I2 Mo1 P2 W1 in P6̄m2, at 4 GPa / PBE+D3(BJ) / volume change: -4.325 %
Pt1 S3 Se1 Ta1, nanosheet, +1% biaxial strain in its plane / MACE-MPA-0 (machine-learned potential) / elastic strain energy: 2.353 meV per atom / average in-plane stress (tensile positive): 1.057 N/m
Br2 Cs1 H2 Rb3 in I4/mmm / rSCAN (remark: doubtful: it includes the strain energy of another functional's geometry) / formation energy per atom: -1.09 eV/atom
argutite (GeO₂) / PBEsol / a-axis lattice constant: 4.424 Å / unit-cell parameter c: 2.884 Å / mass per unit volume: 6.158 g/cc / average nearest-neighbour interatomic distance: 1.883 Å / shortest bond length from Ge to its first coordination sphere: 1.883 Å / maximum distance from Ge to its first-shell neighbors: 1.917 Å; vs experiment: a = 4.396 Å (298 K, X-ray powder diffraction), density = 6.28 g/cm³ (tetragonal, single crystal)
Ge1 O8 Ti3 in C2 / PBE / theoretical electronic band gap: 3.49 eV
Hf2 Si4 Ti1 V1 in Pmm2 / MACE-MPA-0 (machine-learned potential) (remark: without LO-TO splitting) / highest optical phonon frequency at Γ: 368 cm^-1
sinoite (Si₂N₂O), -4.5% biaxial strain in the (001) plane / PET-MAD-S 1.6 (machine-learned potential) / elastic strain energy: 41.75 meV per atom / mean in-plane stress σ∥ (positive = tensile): -12.10 GPa
Al1 C4 Si1 Ti6 in P6̄m2 / PBEsol / N(E) within ~0.4 eV of EF: 0.307 states/eV per atom
C1 Ge1 Si2 in P3m1, -2.4% uniaxial strain along [0001] / LDA (VWN) / N(E) within ~0.2 eV of EF: 0.204 states/eV per atom / average band velocity magnitude at EF: 4.553 10⁵ m/s
F2 O1 Sn2 in C2/m, +1.6% biaxial strain in the (100) plane / HSE06 / theoretical minimum vertical band gap: 3.517 eV
Sb in Fm3̄m / SevenNet-0 (machine-learned potential) / volume: 27.6 Å³/atom; vs experiment: volume = 24.49 Å³/atom (diffraction)
C2 Hf5 N4 Ti1 in P3̄m1 / MACE-MPA-0 (machine-learned potential) / formation energy per atom: -1.53 eV/atom